DFT results

Q: What does PBE+D3(BJ) give for the (001) surface of Mg3Zn2O5 in Immm (15.0 Å film) (remark: doubtful: it includes the strain energy of another functional's geometry)?
A: The surface energy is 2.5 J/m2.

Q: What does MACE-MPA-0 (machine-learned potential) give for ZnTe in F-43m?
A: The volume is 30 Å³ per atom.
When it is measured, the volume is 28.22 Å³/atom (diffraction).

Q: What does GFN1-xTB (tight binding) give for GaAl<sub>2</sub>As<sub>2</sub>P in Cm, no. 8?
A: The volume is 22 Å³ per atom.

Task: estimate the HSE06 result for a 2D slab of α-stannous selenide (layer number N = 1).
Answer: ionization potential (IP) 4.7 eV
Experiment gives SnSe (orthorhombic (GeS-type, Pnma)) an ionisation energy of 4.92 eV ((100) face, XPS secondary cut-off).

Task: estimate the PBEsol result for the PtNiAl<sub>2</sub>(110) surface in Pmmm, no. 47 (slab thickness = 10.6 Å) (remark: doubtful: it includes the strain energy of another functional's geometry).
Answer: surface energy 1.5 J/m2

Q: What does r²SCAN give for the HfNiGeSi(010) surface in P2<sub>1</sub>/m, no. 11 (slab thickness = 7.3 Å)?
A: The DOS within ~0.2 eV of E<sub>F</sub> is 0.635 states/eV per atom.

Q: What does HSE03 give for a germanium-for-gallium substitution (Ge<sub>Ga</sub>) (site 4 of 4) in InGaSe<sub>2</sub> in P3m1, no. 156 (dopant: Ge, 25%) (remark: doubtful: the step to a band edge, which was taken from another method's bands, may not hold here)?
A: The computed energy gap between occupied and unoccupied states is 0.000 eV.

Q: What does PBE+D3(BJ) give for a neutral selenium-on-tellurium antisite defect (Se<sub>Te</sub>) in In<sub>2</sub>Ga<sub>2</sub>Se<sub>3</sub>Te in P3m1, no. 156 (supercell of 32 atoms)?
A: The mean radial displacement of the defect's first coordination shell (positive outward) is -0.036 Å and the largest atomic shift in the host crystal is 0.037 Å.

Q: What does PBEsol give for a gold-for-zinc substitution (Au<sub>Zn</sub>) in K<sub>4</sub>ZnAs<sub>2</sub> in R-3m, no. 166 (1-in-4 replacement)?
A: The unit-cell parameter a is 5.654 Å, the c lattice constant is 26.96 Å, the average nearest-neighbor distance at the 2-coordinate dopant site is 2.432 Å and the atomic volume change ΔΩ/Ω<sub>0</sub> is 0.104 %.

Q: What does r²SCAN give for a tin-for-antimony substitution (Sn<sub>Sb</sub>) in stibiocolumbite (SbNbO<sub>4</sub>) (dopant: Sn, 12.5%)?
A: The computed maximum gap around the Fermi energy is 1.286 eV and the computed energy gap between occupied and unoccupied states is 0.808 eV.
As measured, undoped SbNbO4 (Pna21) has a band gap of 3.12 eV (powder).

Task: estimate the r²SCAN result for Au3Ag4In5 in Cm.
Answer: computed band gap E<sub>g</sub> 0.0 eV

Task: estimate the revPBE result for wurtzite cadmium monosulfide.
Answer: computed band gap E<sub>g</sub> 1.2 eV
When it is measured, the band gap is 2.58 eV (at 1.3 K).